Ir2RhTh3P3 (I4_1md) by r2SCAN -> net moment 0.0 μB per atom
TlLiS2 (R-3m) by r²SCANh -> calculated band gap 1.4 eV
V2MoCl6 (C2/c) by r²SCAN+U+rVV10 -> density 3.27 g/cm³, energy above competing phases 115 meV/atom
PdLi3H7 (Cm) by r2SCAN -> energy of formation -0.2 eV per atom
VTiBr4F2 (P2/c) by r²SCAN+U+rVV10 -> density 4.12 g/cm³
MoVGaO7 (Pm) by PBE -> energy of formation -2.0 eV per atom
GdO2H (R3m) by r²SCAN+rVV10 -> volume 13 Å³ per atom
α-AlF3 by r2SCAN -> bulk modulus 45 GPa [experimental value: bulk modulus = 53.06 GPa (powder, 295 K, diamond-anvil X-ray diffraction)]
sulvanite-type TaCu3S4 by r2SCAN -> electronic permittivity by r2SCAN 5.97
Sr4Fe3PtO12 (Im-3m) by PBE -> density 6.35 g/cm³, energy above competing phases 45 meV/atom, cohesive energy 5.04 eV/atom, states at Fermi level 0.08 per eV per atom
alpha-GaCuO2 by HSE06 -> volume 11 Å³ per atom [experimental value: volume = 11.32 Å³/atom (diffraction)]
Li5V3O8 (C2) by r2SCAN -> volume 8 Å³ per atom
Ag2RbBr3 (Cmc2_1) by r²SCAN+rVV10 -> volume 30 Å³ per atom
MnFeO4H (P2_1) by r²SCAN+U -> density 4.80 g/cm³, energy above competing phases 57 meV/atom
PdSrGe (P2_13) by PBE -> net moment 0.0 μB per atom
AgF2 (P4_12_12) by HSE06 -> calculated band gap 2.7 eV [experimental value: AgF2 (alpha-AgF2, Pbca): band gap = 2.2 eV (ceramic, spectroscopic ellipsometry)]